* Cs2AgGaCl6 in Fm-3m, #225, (110)-oriented surface, 10.8 Å thin film: r²SCAN+SOC (remark: doubtful: it includes the strain energy of another functional's geometry) γ_surf 0.2 J/m2
* LiAg3Cl4 in I-42m, #121, (100)-oriented surface, 8.7 Å thin film: WC ionization energy 7.3 eV
* barium molybdate in P21/m, #11, (001)-oriented surface, 14.9 Å thin film: HISS+SOC calculated minimum direct band gap 6.431 eV [experimental value: BaMoO4 (I41/a): optical gap 4.43 eV (at an unstated temperature, by optical absorption, on a single crystal)]
* Zn2V3O8 in C2/m, #12: rMS-RPBEl largest local magnetic moment (spin contribution) 1.120 μB
* antiferroelectric potassium cyanide, (001)-oriented surface, 10.5 Å thin film: r²SCAN γ_surf 0.3 J/m2
* Ti2MoPd in Fm-3m, #225, (110)-oriented surface, 8.8 Å thin film: HSE06 calculated band-gap energy 0.0 eV
* Ti2CN in P3m1, #156, substitutional tin impurity at the titanium site (SnTi) (site 1 of 6), 1/24 substitution: HSE06 substitutional energy 6.9 eV
* Ti2GeO6 in P42/mnm, (001) surface, 13.2 Å film: TASK ionization energy 6.0 eV
* Au4Zn3In in P4/mmm, #123, neutral zinc monovacancy (VZn) (site 2 of 3), vs. pure elements, 32 atoms/cell: LDA (remark: doubtful: it includes the strain energy of another functional's geometry) formation energy 1.2 eV
* NbWMo2Te8 in Pm, #6, substitutional antimony impurity at the tellurium site (SbTe) (site 7 of 8), 1/32 substitution: r²SCAN+D3(BJ) DOS within ~0.4 eV of E_F 0.335 states/eV per atom
* MgPb2S3 in Immm, (010) surface, 11.5 Å film: r²SCAN+rVV10 γ_surf 0.3 J/m2
* YCo2AlC in Cmcm, #63: GGA-PBEsol lowest optical-branch frequency at the BZ center (negative for an imaginary mode) 129.9 1/cm